tetragonal LuLiCl4 in I41/a, tetragonal, under biaxial strain of +2.4% in the (100) plane by PBEsol (remark: doubtful) => hole mass (harmonic mean over directions) 2.421 m_e
trigonal ZnHg5Se5Te in P3, trigonal, under biaxial strain of +3% in the (0001) plane by OFR2 => energy relative to the unstrained cell 12.71 meV/atom, mean in-plane stress, positive in tension 2.341 GPa
rhombohedral In3Ra2BaSi3H3 in R3, rhombohedral by rMS-RPBEl => formation energy -0.27 eV per atom
tetragonal YNbO4 in I41/a, at 2 GPa by HSE06 => calculated band gap 5.57 eV [experimental value: YNbO4 (monoclinic fergusonite, C2/c) at ambient pressure: band gap = 4.56 eV (powder, 300 K, diffuse reflectance)]
tetragonal In2Ba3O6 in I4/mmm, tetragonal, uniaxial [100] strain of +1.5% by PBEsol => calculated smallest direct gap 1.444 eV
tetragonal AlLiSe2 in I-42d, tetragonal by r2SCAN => mean electron effective mass 0.40 electron masses
MoNbGe2 in P-6m2, at 5 GPa by PBEsol => density of states within about 0.2 eV of the Fermi level 1.290 states/eV per atom, mean Fermi velocity 2.682 10⁵ m/s
tetragonal Al2Co3 in P4/mmm, tetragonal, under biaxial strain of +1% in the (001) plane by PBEsol => calculated band gap 0.00 eV
PbAu2SiSe4 in I222 by HSE06 => calculated smallest direct gap 2.182 eV, hole mass (harmonic mean over directions) 0.718 m_e
triclinic BiScO3 in P-1, triclinic by r2SCAN => volume 14.7 Å³ per atom [experimental value: BiScO3 (C2): volume = 13.73 Å³/atom (diffraction)]
BaSrSn4O6 in Amm2 by PBEsol => hole mass (harmonic mean over directions) 0.247 m_e
orthorhombic MoW5Ta in Fmm2, orthorhombic by optB88-vdW (remark: doubtful: it includes the strain energy of another functional's geometry) => formation energy -0.03 eV per atom
VTi2Si2C5 in P3m1, on the lattice of NbTi2Si2C5 by MACE-MPA-0 (machine-learned potential) => elastic constant C44 53.11 GPa, Poisson's ratio (Hill average) 0.275, longitudinal speed of sound in a polycrystal 7.885 km/s, transverse speed of sound in a polycrystal 4.394 km/s, elastic Debye temperature 630.8 K
cubic YB6 in Pm-3m, cubic by r2SCAN => calculated band gap 0.00 eV
monoclinic HgPb3SSe3 in Pm, monoclinic by PET-OMAD-S (machine-learned potential) => volume 32.0 Å³ per atom
tetragonal ZrBaO3 in I4/mcm, tetragonal, sheared by +2.25% between the [100] and [001] axes by r2SCAN => median energy of the optical transitions 8.866 eV, energy relative to the unstrained cell 2.059 meV/atom, shear stress 2.005 GPa
cubic GaSb in Pa-3, cubic, under biaxial strain of -0.8% in the (111) plane by HSE06 => calculated band gap 0.00 eV [experimental value: unstrained GaSb (F-43m): band gap = 0.8 eV (80 K, optical absorption edge)]
tetragonal ZrGeO4 in I41/amd, tetragonal by r2SCAN => calculated smallest direct gap 5.015 eV
monoclinic Ru6AgCo in P2/m, monoclinic by WC (remark: doubtful: it includes the strain energy of another functional's geometry) => formation energy 0.28 eV per atom
spinel Ni3S4, 12 GPa by r2SCAN => volume 13.7 Å³ per atom [experimental value: Ni3S4 (Fd-3m) at ambient pressure: volume = 15.10 Å³/atom (diffraction)]
TiNb5Ir2 in P-4m2 by HSE06 => calculated band gap 0.00 eV
Mg2ZrSiO6 in R3 by PBEsol (remark: without LO-TO splitting) => highest zone-center phonon frequency 787 cm⁻¹
monoclinic Zn2HgTe3 in Cm, monoclinic, Cm-ordered by PET-OMat-S (machine-learned potential) => bulk modulus 38 GPa
orthorhombic InPd2RuMg3Ge2 in Amm2, orthorhombic by r2SCAN+rVV10+SOC => density of states within about 0.2 eV of the Fermi level 0.394 states/eV per atom
YbAu2 in Fd-3m by TPSS (remark: 4f levels left out) => calculated band gap 0.00 eV
orthorhombic Ga2ZnPd4Sc in Immm, orthorhombic by r2SCAN => density of states within about 0.4 eV of the Fermi level 0.350 states/eV per atom, energy relative to the P4/mmm order with 100% unlike pairs 17.67 meV/atom
cubic AlNiTi6 in Pm-3, cubic, under biaxial strain of -1% in the (001) plane by HSE06 => volume 15.5 Å³ per atom
monoclinic Hg3PI3 in Pm, monoclinic, same cell size and shape as Hg3AsI3 by HSE12 => calculated band gap 1.58 eV
monoclinic Hg4CdMgS6 in Cm, monoclinic, +1.6% strain along [100], no Poisson relaxation by PBEsol => hole mass (harmonic mean over directions) 0.159 m_e, energy relative to the unstrained cell 1.481 meV/atom, uniaxial stress, positive in tension 1.299 GPa
Pt2Zn4AlSi in P-6m2 by PET-OMAD-S (machine-learned potential) => elastic constant C44 30.38 GPa, Poisson's ratio (Hill average) 0.343, longitudinal speed of sound in a polycrystal 4.474 km/s, transverse speed of sound in a polycrystal 2.187 km/s, elastic Debye temperature 296.0 K
tetragonal Ti2V2TaSi10 in I4/mmm, tetragonal by r2SCAN => formation energy -0.34 eV per atom
Cs2TeO2F4 in I4/mmm, at 2 GPa by r2SCAN (remark: doubtful: two programs disagree under PBEsol) => volume 19.7 Å³ per atom